Computed values

HSE06 run on YCrPt6 (P4/mmm), neutral Pt vacancy (next to 8 Pt and 4 Y), 32-atom cell (remark: doubtful: the cells may be in different spin or electronic states, so their differences needn't come from the stated change) finished: D(E) averaged from about 0.4 eV below to about 0.4 eV above E_F = 0.497 states/eV per atom, spin polarisation near the Fermi level = 23.67 %, net spin magnetisation per cell = 8.941 Bohr magnetons
r2SCAN run on Ni3PtGe4 (Pm), Cu on the Ni site (site 2 of 3), 8.33% Cu-doped finished: a = 5.378 Å, b lattice parameter = 3.559 Å, lattice parameter c = 5.944 Å, mean dopant-site bond length (CN = 10) = 2.599 Å, lattice volume change on a per-atom basis = 0.761 %
r2SCAN run on NaO (Cmce), neutral Na vacancy, 32-atom cell finished: net spin magnetisation per cell = 1 Bohr magnetons, maximum spin magnetic moment on a single atom = 0.140 Bohr magnetons
PBEsol run on ZrTl4Te4 (C2/m) (remark: without LO-TO splitting) finished: highest optical phonon frequency at Γ = 155 cm^-1
HSE06+D3(BJ) run on PtTaNbS4Se2 (Cm) finished: mean atomic volume = 19 Å³ per atom
HSE06 run on CoPt2Al4 (R-3m), (10-11) surface, 10.7 Å film finished: work function = 4.1 eV
PBEsol run on Mo4WS4Se6, Te on the Se site (site 1 of 6) in a sheet, substituted fraction x = 1/12 finished: substitutional energy = 0.8 eV
PBEsol run on PdPt6V (P4/mmm), neutral vanadium vacancy, supercell size: 32 atoms finished: D(E) averaged from about 0.4 eV below to about 0.4 eV above E_F = 1.097 states/eV per atom
r²SCAN+SOC run on Hf2ZrC2N (P-3m1), neutral N-on-C antisite, 24-atom cell, from the pure elements (remark: doubtful: it includes the strain energy of another functional's geometry) finished: defect formation enthalpy ΔH_f = -1.7 eV
r2SCAN run on CuPdZrMg (F-43m), neutral Zr vacancy, 32-atom simulation cell, with respect to the elemental phases finished: defect formation enthalpy ΔH_f = 2.7 eV
r2SCAN run on AlB2-type YB2 (P6/mmm), (10-11) surface, 6.8 Å film finished: surface energy = 1.9 J/m²
PBEsol run on Co4WTa (P6_3mc) finished: D(E) averaged from about 0.4 eV below to about 0.4 eV above E_F = 1.453 states/eV per atom, arithmetic mean of the Voigt and Reuss shear moduli = 134.2 GPa, aggregate Young's modulus Y (VRH) = 349.9 GPa, C11 = 516.0 GPa, C12 = 199.1 GPa, C13 = 181.9 GPa
PBEsol run on AgPt12Mg3 (P4/mmm), Li on the Mg site (site 1 of 2), substituted fraction x = 1/6 finished: D(E) averaged from about 0.4 eV below to about 0.4 eV above E_F = 0.765 states/eV per atom
HISS run on (1 0 0) AgBaF5 surface (P-1), 8.3 Å thin film finished: E_vac − E_CBM = 5.3 eV
PBEsol run on (1 0 0) RuCr4 surface (I4/m), 12.8 Å thin film finished: work function = 4.4 eV
r2SCAN run on Mo3TiC2N2 (P3m1), B on the C site (next to 3 Mo and 3 Ti), substituted fraction x = 1/8 finished: a = 2.900 Å, lattice parameter c = 11.29 Å, mean dopant-site bond length (CN = 6) = 2.217 Å, lattice volume change on a per-atom basis = 0.895 %
GAM run on (0 1 0) ordered Hg0.5Zn0.5S surface (Cm), 3.9 Å thin film finished: ionization potential (IP) = 5.9 eV
BEEF-vdW run on (0 1 0) GaIn2Sc2N5 surface (Immm), 4.6 Å thin film finished: E_vac − E_CBM = 3.6 eV
rev-vdW-DF2 run on Mo3NbTa4 (Pmmm), neutral Nb on the Ta site (next to 6 Mo, 2 Nb and 6 Ta), supercell size: 32 atoms finished: D(E) averaged from about 0.4 eV below to about 0.4 eV above E_F = 0.929 states/eV per atom
PBEsol run on (1 1 0) Cu4PdPt4 surface (I4/mmm), 11.3 Å thin film finished: surface energy = 2.1 J/m²
r²SCAN+rVV10 run on Fe2Si3Ge5As3P5 (P1) finished: optical transition energy (median) = 3.715 eV
LAK run on AuPtRh2Mg4 (R-3m) finished: D(E) averaged from about 0.4 eV below to about 0.4 eV above E_F = 0.229 states/eV per atom
PET-OMAD-S (machine-learned potential) run on Al6RuSi2 (P-62m) finished: lowest q = 0 optical phonon frequency ν_opt (minus sign if imaginary) = 100.4 cm^-1
PBEsol run on (1 0 0) SnAg2Y2 surface (P4/mbm), 7.6 Å thin film finished: work function = 3.4 eV
HSE06 run on (1 0 0) ordered In0.8Al0.2N surface (I-4m2), 6.9 Å thin film (remark: doubtful: the cells may differ in a second way, such as a distortion that only some of them made, so their differences needn't come from the stated change) finished: surface energy = 1.6 J/m²
HISS run on (0 0 1) Ga5MnSc6 surface (Immm), 6.9 Å thin film finished: D(E) averaged from about 0.2 eV below to about 0.2 eV above E_F = 0.401 states/eV per atom
vdW-DF-cx run on (0 1 0) WNiO4 surface (P2_1/c), 7.0 Å thin film (remark: doubtful: it includes the strain energy of another functional's geometry) finished: surface energy = 1.2 J/m²
PBEsol run on Sn2Pt9Mn (P4/mmm), neutral Sn vacancy, 24-atom simulation cell, with respect to the elemental phases finished: defect formation enthalpy ΔH_f = 2.8 eV
r2SCAN run on Ti5Se8 (C2/m), neutral Se vacancy (site 1 of 3), selenium-rich, 26 atoms/cell finished: defect formation enthalpy ΔH_f = 3.5 eV
LDA run on In2GaAlSe6 (C2/c), (110) surface, 8.7 Å film finished: ionization potential (IP) = 6.0 eV
r2SCAN run on SrSn2As2 (R-3m) finished: a = 4.242 Å, lattice parameter c = 26.97 Å, crystallographic density D_x = 5.630 g/cm3, mean nearest-neighbour distance = 2.870 Å, shortest interatomic distance = 2.800 Å [experiment: a = 4.204, c = 26.726 Å (diffraction)]
r²SCAN+rVV10 run on TlWOBr4 (C2/m), neutral Br vacancy (site 2 of 2), supercell size: 28 atoms finished: mean radial displacement of the defect's first coordination shell (positive outward) = 0.341 Å, greatest distance moved by any host atom = 0.341 Å